HSE06 run on NaAgYInI6 [R3], -2% biaxial strain in the (0001) plane finished: mean atomic volume = 39.9 A^3/atom
SevenNet-l3i5 (machine-learned potential) run on Ru2NbHfN4 [P3m1, no. 156] (remark: without LO-TO splitting) finished: highest phonon wavenumber at q = 0 (without LO–TO splitting) = 553 cm^-1
HSE12 run on Cu [Fm-3m], +1% biaxial strain in the (110) plane finished: calculated band gap = 0.00 eV [observed: unstrained Cu (Fm-3m): band gap = 0 eV (a metal, no gap)]
PET-OMat-S (machine-learned potential) run on BeHgS2 [Cm, no. 8] finished: formation energy from the elements = -0.53 eV/atom
r2SCAN run on AlZn2Mo [P4/mmm, no. 123], [100]–[001] shear strain: +1.5% finished: calculated band gap = 0.00 eV
PBEsol run on orthorhombic BaSi2 [Pnma, no. 62], ε_biax = +1.6% in the (010) plane, all other strains zero finished: energy difference ΔE with respect to the unstrained lattice = 3.332 meV per atom, average of the two in-plane principal stresses (tension taken as positive) = 1.156 GPa
PBEsol run on SnAu2Zn [Pm, no. 6] finished: frequency of the lowest Γ-point optical mode (negative values denote imaginary frequencies) = 39.51 cm^-1
PBEsol run on wurtzite ZnS [P63mc] finished: static dielectric constant = 8.8 [observed: ZnS (sphalerite, F-43m): static permittivity = 8.3 (at 10^12 Hz)]
PET-OMAD-S (machine-learned potential) run on In2B5P3As4 [R3m, no. 160] (remark: without LO-TO splitting) finished: highest phonon wavenumber at q = 0 (without LO–TO splitting) = 740 cm^-1
PBEsol+DMFT run on Pt2MoW [I4/mmm, no. 139] finished: highest long-lived on-site d-electron moment in the paramagnetic (PM) phase = 0.114 μB, largest instantaneous d-shell magnetic moment = 1.744 μB, quasi-particle mass in units of the bare band mass = 1.051
HSE06 run on CrMoV2 [Fm-3m, no. 225] finished: density of electronic states g(E) within roughly 0.2 eV on either side of the Fermi level = 0.650 states/eV per atom, ⟨vF⟩ = 6.310 10⁵ m/s
PBEsol run on Al3GaInSb5 [Imm2, no. 44] finished: calculated min. direct gap = 0.580 eV
LDA run on Mo2RuAg [P4mm] finished: calculated band gap = 0.00 eV
MACE-MPA-0 (machine-learned potential) run on In5Pd2Sr [Immm, no. 71] finished: Hill shear modulus = 19.86 GPa, Hill-averaged Young's modulus = 52.98 GPa, Hill-averaged Poisson ratio = 0.334, isotropic aggregate VP = 3.273 km s⁻¹, polycrystalline shear wave velocity = 1.634 km s⁻¹, elastic Debye temperature θD = 188.1 K
r2SCAN run on BaC2 [C2/m, no. 12] finished: static dielectric constant = 9.9
PBEsol run on BeLiP [P63/mmc, no. 194] finished: formation energy from the elements = -0.54 eV/atom
PBEsol run on AgLi2PSe3S [Cm, no. 8] finished: isotropic aggregate VP = 3.509 km s⁻¹, polycrystalline shear wave velocity = 1.640 km s⁻¹, elastic Debye temperature θD = 197.4 K
r2SCAN run on Cd2BaCs2O4 [C2/m, no. 12] (remark: without LO-TO splitting) finished: highest phonon wavenumber at q = 0 (without LO–TO splitting) = 479 cm^-1
r2SCAN run on Ti2CrMn2Fe [C2/m] (remark: doubtful; without LO-TO splitting) finished: highest phonon wavenumber at q = 0 (without LO–TO splitting) = 401 cm^-1
revTPSS run on Ag3AsO4 [R3c, no. 161], at the lattice parameters of Ag3PO4 (remark: doubtful: the gap is so narrow that the bands may be crossed or inverted) finished: calculated band gap = 0.13 eV [observed: Ag3AsO4 (P-43n): optical gap = 1.55 eV (from a Tauc plot for direct transitions, at an unstated temperature, by diffuse reflectance, on a powder)]
OFR2 run on TiSnSe2Te2 [P3m1, no. 156] (remark: doubtful: it includes the strain energy of another functional's geometry) finished: formation energy from the elements = -0.59 eV/atom
r2SCAN+rVV10 run on HgCdSTe [Pmm2, no. 25], ε_biax = +0.8% in the (001) plane finished: energy difference ΔE with respect to the unstrained lattice = 0.434 meV per atom, average of the two in-plane principal stresses (tension taken as positive) = 0.292 GPa
PET-OMat-S (machine-learned potential) run on IrBa2O4 [I4/mmm, no. 139], [100]–[001] shear strain: +1.2% finished: frequency of the lowest Γ-point optical mode (negative values denote imaginary frequencies) = 94.01 cm^-1
MACE-MPA-0 (machine-learned potential) run on Zn3CaBa2O3S3 [R3, no. 146] finished: polycrystalline shear wave velocity = 2.272 km s⁻¹, elastic Debye temperature θD = 276.6 K